{"formula": "AlBiO3", "sg": "C2/m", "xc": "hybrid DFT (HSE06)", "cell volume per atom [Å³/atom]": 12.2}
{"formula": "TiS", "sg": "P63/mmc", "xc": "r²SCAN+SOC", "cell volume per atom [Å³/atom]": 14.8, "experiment": "volume 15.18 Å³/atom (diffraction)"}
{"formula": "lead cadmium telluride (PbCdTe2)", "sg": "P3m1", "xc": "rSCAN", "cell volume per atom [Å³/atom]": 40.8}
{"formula": "InGa3N2As2", "sg": "R3m", "case": "at 4 GPa", "xc": "DFT (PBEsol)", "remark": "doubtful: the cell's symmetry or starting geometry may have kept it from a lower structure", "cell volume per atom [Å³/atom]": 17.0}
{"formula": "Fe-Co compound Fe2Co7", "sg": "P-62m", "xc": "DFT (r2SCAN)", "cell volume per atom [Å³/atom]": 11.0}
{"formula": "strontium nickel silicide (Sr2Ni4Si3)", "sg": "I-4m2", "xc": "DFT (PBEsol)", "cell volume per atom [Å³/atom]": 17.2}
{"formula": "C13H10N4Te5", "sg": "C2", "case": "-0.75% biaxial strain parallel to (010)", "xc": "r²SCAN+D3(BJ)", "cell volume per atom [Å³/atom]": 14.6}
{"formula": "Mn3Co4Ga", "sg": "P4/mmm", "xc": "DFT (r2SCAN)", "cell volume per atom [Å³/atom]": 11.5}
{"formula": "CaC4O4 (calcium squarate)", "sg": "I41/amd", "xc": "BEEF-vdW", "cell volume per atom [Å³/atom]": 14.1}
{"formula": "AgHF2 (silver hydrogen fluoride)", "sg": "P63/mmc", "case": "+1.6% biaxial strain parallel to (0001)", "xc": "hybrid DFT (HSE06)", "cell volume per atom [Å³/atom]": 14.9}
{"formula": "Hf3NbCN2", "sg": "Imm2", "case": "-0.5% uniaxial deformation along [001]", "xc": "DFT (r2SCAN)", "cell volume per atom [Å³/atom]": 13.1}
{"formula": "LuAgMo2O8", "sg": "P-3m1", "case": "at 10 GPa", "xc": "hybrid DFT (HSE06)", "cell volume per atom [Å³/atom]": 14.6}
{"formula": "In2BiSbO8", "sg": "Immm", "xc": "DFT (r2SCAN)", "cell volume per atom [Å³/atom]": 12.9}
{"formula": "FrKLuAgCl6", "sg": "F-43m", "xc": "DFT (r2SCAN)", "cell volume per atom [Å³/atom]": 29.7}
{"formula": "Ir-Mg-Zn-Ti compound Ir4MgZnTi2", "sg": "I4/mmm", "xc": "MS1", "cell volume per atom [Å³/atom]": 14.2}
{"formula": "La4Ni6Au2SiGe7", "sg": "I-42m", "xc": "DFT (PBEsol)", "cell volume per atom [Å³/atom]": 17.3}
{"formula": "iron gallium oxide (FeGaO4)", "sg": "I41md", "case": "+0.8% biaxial strain parallel to (001)", "xc": "CHGNet 0.3.0 (machine-learned potential)", "cell volume per atom [Å³/atom]": 10.5}
{"formula": "Mg-La-Ag-Pb compound MgLaAgPb2", "sg": "I-4m2", "xc": "TPSS", "cell volume per atom [Å³/atom]": 27.1}
{"formula": "La-Ti-Nb-Bi compound La6TiNbBi10", "sg": "P-31m", "case": "-0.5% biaxial strain parallel to (0001)", "xc": "DFT (PBEsol)", "cell volume per atom [Å³/atom]": 28.5}
{"formula": "neptunium iridium germanide (NpIr2Ge2)", "sg": "I4/mmm", "xc": "DFT (PBEsol)", "cell volume per atom [Å³/atom]": 17.3}
{"formula": "Re-Au-Cu compound ReAu3Cu", "sg": "C2/c", "case": "-2% biaxial strain parallel to (100)", "xc": "DFT (PBEsol)", "cell volume per atom [Å³/atom]": 15.3}
{"formula": "changchengite (IrBiS)", "case": "-2.4% uniaxial deformation along [001]", "xc": "PET-OMat-S (machine-learned potential)", "cell volume per atom [Å³/atom]": 19.7}
{"formula": "Th2NAsO", "sg": "P3m1", "xc": "hybrid DFT (HSE06)", "cell volume per atom [Å³/atom]": 19.7}
{"formula": "Cu-Ir compound CuIr7", "sg": "Fm-3m", "case": "-1% biaxial strain parallel to (001)", "xc": "CHGNet 0.3.0 (machine-learned potential)", "cell volume per atom [Å³/atom]": 14.2}
{"formula": "C2H5N3O3", "sg": "Cc", "xc": "PET-OMAD-S+D3(BJ) (machine-learned potential)", "cell volume per atom [Å³/atom]": 8.1, "experiment": "volume 8.42 Å³/atom (77 K, diffraction)"}
{"formula": "hafnium telluride (HfTe)", "sg": "I41md", "xc": "DFT (r2SCAN)", "cell volume per atom [Å³/atom]": 23.4}
{"formula": "antiperovskite Ca3SnO", "sg": "Pm-3m", "xc": "DFT (PBEsol)", "cell volume per atom [Å³/atom]": 21.8, "experiment": "volume 22.59 Å³/atom (diffraction)"}
{"formula": "Ti-Mn-In compound TiMn4In", "sg": "F-43m", "xc": "DFT (PBEsol)", "cell volume per atom [Å³/atom]": 12.7}
{"formula": "Hf8Ir4As3P", "sg": "Cm", "xc": "PET-OMat-S (machine-learned potential)", "cell volume per atom [Å³/atom]": 18.7}
{"formula": "Pd-Cu-Sn compound Pd3Cu3Sn2", "sg": "Pmmm", "xc": "DFT (r2SCAN)", "cell volume per atom [Å³/atom]": 15.0}
{"formula": "silver bismuth sulfide (AgBiS)", "sg": "P1", "xc": "DFT (PBEsol)", "cell volume per atom [Å³/atom]": 24.8}
{"formula": "CuCdGe2As4", "sg": "I-4", "case": "-1.2% biaxial strain in the (001) plane", "xc": "DFT (PBEsol)", "cell volume per atom [Å³/atom]": 22.8}